Computed values

Calculations on ordered Ba0.5Sr0.5GeS3 (#187) with RPBE yield a calculated band gap of 0.0 eV.

Calculations on matlockite-type bismuth(III) oxybromide with GW (G0W0@PBE) yield a calculated band gap of 3.2 eV. Experiment gives BiOBr (P4/nmm) a band gap of 2.75 eV (indirect).

With DFT-LDA, we obtain for ordered PbTe0.5Se0.5 (#26) a calculated band gap of 0.4 eV. When PbTe0.5Se0.5 (alloy, Fm-3m) is measured, the band gap is 0.3 eV (300 K, optical gap).

With HSE03, we obtain for bismuth antimonate (#65) a calculated band gap of 1.8 eV.

With DFT (PBEsol), we obtain for CuAu-type In0.5Ga0.5As (+1.5% biaxial strain in the (001) plane) a calculated band gap of 0.0 eV. In the lab, In0.5Ga0.5As (alloy, F-43m) shows a band gap of 0.72 eV (polycrystal, 300 K, direct, n = 5e16 to 2.5e18 cm-3, photoconductivity).

Calculations on Ga5P4As (I-4m2) with PBE+D3 yield a calculated band gap of 1.3 eV. Experimentally, Ga5P4As (alloy, F-43m) has a band gap of 2.2 eV (300 K).

Calculations on indium(II) sulfide (#140) with DFT-LDA yield a calculated band gap of 0.2 eV. When InS (Pnnm) is measured, the band gap is 1.9 eV (single crystal, 300 K, optical measurements).

Calculations on ordered Mg0.75Zn0.25O (#221) with GW (G0W0@PBE) yield a calculated band gap of 4.2 eV.

With DFT-LDA, we obtain for ScAlN2 (R-3m) (+3% uniaxial strain along [11-20]) a calculated band gap of 0.6 eV.

Calculations on O9Pb3SnTi2 (#99) (-0.8% biaxial strain in the (001) plane) with DFT-LDA yield a calculated band gap of 1.5 eV.

With DFT (PBE), we obtain for BaO6PbZr2 (#25) (+4.5% shear strain between [001] and [100]) a calculated band gap of 3.4 eV.

Calculations on C3NbTa2 (#12) (+0.8% uniaxial strain along [001]) with DFT (PBE) yield a calculated band gap of 0.0 eV.

Calculations on Hf2SSeTe2 (P3m1) (P3m1 order with 30% unlike pairs) with r²SCAN+rVV10 yield a calculated band gap of 0.0 eV.

Calculations on hexagonal diamond elemental silicon with DFT (PBE) yield a calculated band gap of 0.4 eV. When it is measured, the band gap is 1.2 eV (4-layer polytype, optical transmission).

Calculations on zinc-blende indium monoantimonide (-1.5% biaxial strain in the (001) plane) with DFT (PBEsol) yield a calculated band gap of 0.0 eV. As measured, unstrained InSb (F-43m) has a band gap of 0.17 eV (298 K).

With DFT (PBE), we obtain for InLiMg6O8 (#123) (+0.75% biaxial strain in the (110) plane) a calculated band gap of 2.2 eV.

Calculations on Nb6SiAs (Pm-3) with WC yield a calculated band gap of 0.0 eV.

Calculations on ordered Cd0.25Zn0.75S (#38) with DFT (PBEsol) yield a calculated band gap of 1.8 eV. Measurements on Cd0.25Zn0.75S (alloy, P63mc) find a band gap of 3.2 eV (film, optical absorption).

Calculations on L12 FePd3 with BLYP yield a calculated band gap of 0.0 eV. Experimentally, it has a band gap of 0 eV (a metal, no gap).

With HSEsol, we obtain for ordered InP0.2As0.8 (#8) (-4.5% biaxial strain in the (001) plane) a calculated band gap of 0.5 eV.

With GW (G0W0@PBE), we obtain for barium yttrium tantalate (#225) a calculated band gap of 4.9 eV. Measurements on it find a band gap of 4.6 eV (powder, diffuse reflectance).

With DFT (PBE), we obtain for ordered W0.25Mo0.75Se2 (#25) (remark: doubtful: the k-points may have missed a band edge, or a crossing of bands) a calculated band gap of 0.8 eV.

With rVV10, we obtain for SnTiS2Se2 (P3m1) (+1% biaxial strain in the (0001) plane, other dimensions held) a calculated band gap of 0.2 eV.

With PBEsol+SOC, we obtain for In3GaPSb2As (Pmm2) (-2% uniaxial strain along [001]) a calculated band gap of 0.0 eV.

With DFT (PBEsol), we obtain for zinc telluride (#216) a calculated band gap of 1.3 eV. Experimentally, ZnTe (F-43m) has a band gap of 2.26 eV (bulk).

Calculations on InN3Sc2 (#71) with AM05 yield a calculated band gap of 1.1 eV.

With DFT-LDA, we obtain for BiSe3Tl3 (#160) a calculated band gap of 0.9 eV.

With r2SCAN meta-GGA, we obtain for LaYTi2O6 (P4/mmm) (on the lattice of LaYSc2O6) a calculated band gap of 0.0 eV.

With rev-vdW-DF2, we obtain for AlN3Sc2 (#139) (+1.2% biaxial strain in the (110) plane) a calculated band gap of 0.3 eV.

Calculations on HfWZr2Si4 (Pm) with DFT-LDA yield a calculated band gap of 0.0 eV.

With WC, we obtain for double perovskite Cs2AgSbCl6 (Fm-3m) a calculated band gap of 1.3 eV.

Calculations on HfW2VN2 (P4mm) (at 8 GPa) with DFT (PBEsol) yield a calculated band gap of 0.0 eV.